{"formula": "Mg6GeO8", "sg": "Fm-3m, cubic", "xc": "DFT (r2SCAN)", "electron effective mass m* [m_0]": 0.38}
{"formula": "RbInO2", "sg": "R-3m", "xc": "DFT-PBEsol", "atomic volume [Å3/atom]": 15.4}
{"formula": "Nb6Cu5Rh", "sg": "C2/m, monoclinic", "xc": "PET-OMat-S (machine-learned potential)", "ω_max(Γ) of the simulation cell [cm^-1]": 261.6, "formation energy referenced to the P2/m phases of NbRh and NbCu [meV per atom]": -2.691}
{"formula": "magnesium metagermanate ilmenite", "case": "biaxially strained by +1.5% in the (10-10) plane", "measured": "unstrained MgGeO3 (R-3): highest zone-centre phonon = 719 cm⁻¹ (powder, 293 K, Raman spectroscopy)", "xc": "DFT-PBEsol", "remark": "without LO-TO splitting", "maximum zone-center phonon frequency (no LO-TO splitting) [cm^-1]": 672}
{"formula": "ordered CuGa0.5Al0.5Se0.5S1.5", "sg": "P1, triclinic", "xc": "DFT-PBEsol", "E_f [eV atom⁻¹]": -0.68}
{"formula": "In5Al2As5Sb2", "sg": "R3m", "xc": "PET-MAD-S 1.6 (machine-learned potential)", "stiffness matrix element C44 [GPa]": 21.93, "Hill-averaged Poisson ratio": 0.299, "empirical Vickers hardness estimate [GPa]": 3.787, "vL (polycrystal) [km s⁻¹]": 4.113, "vt (polycrystal) [km s⁻¹]": 2.202, "elastic Debye temperature θD [K]": 239.5}
{"formula": "Ca2MgNBi", "sg": "P4/mmm, tetragonal", "case": "constrained to the Ca2MgNSb lattice", "xc": "DFT (r2SCAN)", "mean NN distance [Å]": 2.494, "average of the 12 shortest interatomic distances from the Bi site [Å]": 3.329}
{"formula": "Mn2RuC6As6", "sg": "P-31m", "xc": "DFT-PBEsol", "stiffness matrix element C44 [GPa]": 4.84, "Hill-averaged Poisson ratio": 0.404, "vL (polycrystal) [km s⁻¹]": 2.621, "vt (polycrystal) [km s⁻¹]": 1.051, "elastic Debye temperature θD [K]": 130.5}
{"formula": "ordered Hf0.25Ti0.75Zn", "sg": "I4/mmm, tetragonal", "xc": "DFT (r2SCAN)", "atomic volume [Å3/atom]": 15.9}
{"formula": "BeCu2", "sg": "I4/mmm, tetragonal", "xc": "hybrid DFT (HSE06)", "theoretical energy gap [eV]": 0.00}
{"formula": "HfZr2Ti3Nb3Pd3", "sg": "Cmm2, orthorhombic", "xc": "optPBE-vdW", "E_f [eV atom⁻¹]": -0.33}
{"formula": "WIr2Cu", "sg": "I4/mmm", "xc": "DFT (r2SCAN)", "bulk resistivity at room temperature [μΩ cm]": 9.6}
{"formula": "ordered Sb1.5P0.5As2Al", "sg": "R3m, rhombohedral", "xc": "DFT (r2SCAN)", "remark": "without LO-TO splitting", "maximum zone-center phonon frequency (no LO-TO splitting) [cm^-1]": 388}
{"formula": "K2AuBr2Cl2", "sg": "Cmmm", "case": "-0.5% biaxial strain in the (001) plane", "xc": "PET-OMAD-S (machine-learned potential)", "atomic volume [Å3/atom]": 30.2}
{"formula": "Y2B3C", "sg": "Imm2, orthorhombic", "xc": "DFT-PBEsol", "remark": "without LO-TO splitting", "maximum zone-center phonon frequency (no LO-TO splitting) [cm^-1]": 788}
{"formula": "Cr6N", "sg": "P-31m", "xc": "r2SCAN+rVV10", "electronic density of states near the Fermi level (within about 0.2 eV) [states/eV per atom]": 1.065}